## A15 V3Ga in Pm-3n, at 4 GPa
MACE-MPA-0 (machine-learned potential) results
volume: 13 A^3/atom

## rhombohedral LaLuAl$_{2}$O$_{6}$ in R32, ε_[0001] = +1%, uniaxial
PBEsol results
volume: 10 A^3/atom

## cubic perovskite yttrium orthoaluminate in Pm$\bar{3}$m
optB86b-vdW results
volume: 10 A^3/atom
experiment: YAlO3 (P63/mmc): volume 12.34 Å³/atom (diffraction)

## trigonal Ti$_{2}$Ta$_{3}$Nb$_{3}$C$_{4}$ in P3m1, ε_[0001] = -1%, uniaxial
PBEsol results
volume: 13 A^3/atom